ordered AlP0.5As0.5 (space group R3m)
functional: DFT (LDA)
theoretical minimum vertical band gap: 2.219 eV

InAl3P4 (space group P3m1), +2% biaxial strain in the (11-20) plane
functional: PBEsol0
theoretical minimum vertical band gap: 2.925 eV

Na2NbO6Ta (space group R-3)
functional: HSE06@PBE
theoretical minimum vertical band gap: 4.229 eV

rock-salt yttrium mononitride (space group Fm-3m)
functional: DFT-PBE
theoretical minimum vertical band gap: 0.601 eV
measured: smallest direct gap 1.45 eV (powder, optical absorption edge)

cubic perovskite cesium cadmium fluoride, +3.6% axial strain along [001] at fixed cross-section
functional: HSE06@PBE
theoretical minimum vertical band gap: 6.358 eV

PS3Sn (space group P21/c), (001) biaxial strain, ε_∥ = +1.5%, ε_⊥ = 0
functional: WC
theoretical minimum vertical band gap: 1.882 eV

anatase titania (space group I41/amd), at 2 GPa
functional: DFT-PBEsol
theoretical minimum vertical band gap: 2.423 eV
measured: TiO2 (anatase, I41/amd) at ambient pressure: smallest direct gap 3.98 eV (experiment quoted from earlier work)

Ba2O6SnZr (space group Fm-3m)
functional: B3LYP
theoretical minimum vertical band gap: 6.248 eV
measured: BaZr0.5Sn0.5O3 (alloy, Pm-3m): band gap 4.2 eV (UV-vis diffuse reflectance at room temperature)

ordered Sr0.5Ba0.5F2 (space group P4/mmm)
functional: DFT (LDA)
theoretical minimum vertical band gap: 6.475 eV

BaAl2ZrO6 (space group R32)
functional: DFT-HSE06
theoretical minimum vertical band gap: 4.596 eV

AsBrZr, 2D sheet
functional: DFT-PBEsol
theoretical minimum vertical band gap: 1.748 eV

Ba2O6PbSn (space group Fm-3m)
functional: DFT-HSE06
theoretical minimum vertical band gap: 0.310 eV

GeSi2 (space group Cm)
functional: DFT (LDA)
theoretical minimum vertical band gap: 0.367 eV

Cd2Ga3InO8 (space group R-3m)
functional: r²SCAN+D3(BJ)
theoretical minimum vertical band gap: 1.967 eV

BiPSr3 (space group P-6m2)
functional: DFT-r2SCAN
theoretical minimum vertical band gap: 0.494 eV

O2SnZn (space group P3m1)
functional: revPBE
theoretical minimum vertical band gap: 0.762 eV

ordered LiCl0.5Br0.5 (space group Amm2)
functional: DFT-PBEsol
theoretical minimum vertical band gap: 4.606 eV

O3-NaO2Rh (space group R-3m), (0001)-plane biaxial strain: +1.5%
functional: HSE06@PBE
theoretical minimum vertical band gap: 3.251 eV
measured: unstrained NaO2Rh (R-3m): band gap 1.8 eV (298 K, UV-vis diffuse reflectance)

Ca5Ga2As6 (space group Pbam)
functional: LAK
theoretical minimum vertical band gap: 0.647 eV

HfO6Si2 (space group C222)
functional: PBE0
theoretical minimum vertical band gap: 7.672 eV

MgO6Si2Zn (space group Pmc21), constrained to the MgZnGe2O6 lattice
functional: HSE06@PBE
theoretical minimum vertical band gap: 4.634 eV

ordered Sn0.25Si0.25Ge0.5 (space group C2/m), (001)-plane biaxial strain: +2%
functional: DFT-HSE06
theoretical minimum vertical band gap: 0.334 eV

AuCuO2Tl2 (space group C2/m)
functional: PBE+U+D4
remark: doubtful: it relaxed to a cell whose proportions differ from the given one's by over 8%
theoretical minimum vertical band gap: 1.292 eV

Al3B5N8 (space group Amm2)
functional: DFT-HSE06
theoretical minimum vertical band gap: 4.057 eV